Computed values

ordered ZnSn₀.₅Ge₀.₅O₃ in R3, rhombohedral was studied in PBE (remark: doubtful: it includes the strain energy of another functional's geometry), where its formation energy from the elements equals -1.5 eV per atom.

Within HSE06@PBE, CdPtCl₆ in R3̄m, rhombohedral is found to have a calculated direct gap Eg,dir of 3.178 eV.

Within rev-vdW-DF2, MoVS₄ in P6̄m2, hexagonal is found to have a density of states within about 0.2 eV of the Fermi energy of 0.335 states/eV per atom, a spin polarization ratio near the Fermi energy of -34.67 % and a maximum local spin moment of 0.678 μ_B.

Within SCAN, CdSc2S4 in I-4 (on the lattice of CdAl2S4) is found to have an electron effective mass of 2.10 m_0.

AgLaNb₂O₇ in I4̄m2, tetragonal (at 2.5 GPa) was studied in PBEsol, where its unit-cell edge length a equals 3.863 angstrom, its c lattice constant equals 20.80 angstrom, its mass per unit volume equals 5.827 g/cc, its average nearest-neighbour interatomic distance equals 2.018 angstrom, its minimum first-shell distance around O equals 1.789 angstrom and its d_max from O to its first coordination shell equals 2.225 angstrom.

When LiCl (Fm-3m) is measured, the volume is 17.00 Å³/atom (diffraction). B1 lithium chloride was studied in PET-OMat-S (machine-learned potential), where its volume equals 17 A^3/atom.

ordered In₀.₂₅Ga₀.₂₅Al₀.₅N in Pm, monoclinic was studied in GW (G₀W₀@PBEsol), where its calculated bandgap equals 2.8 eV.

Ru2RhCo in Pmm2 (+3% biaxial strain in the (001) plane) was studied in PBEsol, where its calculated bandgap equals 0.0 eV.

ordered Hf₀.₇₅Ti₀.₂₅W₂ in R3m, rhombohedral (+1.6% uniaxial strain along [0001], other dimensions held) was studied in PET-OMat-S (machine-learned potential), where its energy difference ΔE with respect to the unstrained lattice equals 4.898 meV/atom and its longitudinal stress in uniaxial tension (+) or compression (−) equals 5.317 GPa.

Within PET-OMat-S+D3(BJ) (machine-learned potential), ordered CuGaS₁.₅Se₀.₅ in Pc, monoclinic is found to have a formation energy from the elements of -0.6 eV per atom.

Pb2SeTe in C2/m (P2/m order with 50% unlike pairs) was studied in GFN1-xTB (tight binding), where its relative energy vs. R3̄m ordering equals 0.004 meV/atom.

Within PBEsol, Li₂W₃O₉ in P3̄m1, trigonal is found to have a formation energy from the elements of -2.2 eV per atom.

BaMg₂Sb₂ in P3̄m1, trigonal was studied in r²SCAN (remark: doubtful: it includes the strain energy of another functional's geometry), where its formation energy from the elements equals -0.9 eV per atom.

Within PBEsol, ordered Sn₀.₃Si₀.₇ in R3m, rhombohedral (+1.5% biaxial strain in the (0001) plane) is found to have a density of states within about 0.2 eV of the Fermi energy of 0.052 states/eV per atom, an energy difference ΔE with respect to the unstrained lattice of 4.944 meV/atom and a mean in-plane stress (negative in compression) of 2.215 GPa.

ordered In₀.₄Al₀.₆P₀.₄As₀.₆ in R3m, rhombohedral (-1% biaxial strain in the (11-20) plane) was studied in PBEsol, where its c lattice constant equals 49.37 angstrom, its mass per unit volume equals 4.211 g/cc, its average nearest-neighbour interatomic distance equals 2.425 angstrom, its minimum first-shell distance around Al equals 2.344 angstrom, its d_max from Al to its first coordination shell equals 2.475 angstrom and its lattice strain Δd/d0 of the (112̄0) planes equals 0.711 %.

CsB₃C₅ in Amm2, orthorhombic was studied in PBEsol, where its formation energy from the elements equals 0.1 eV per atom.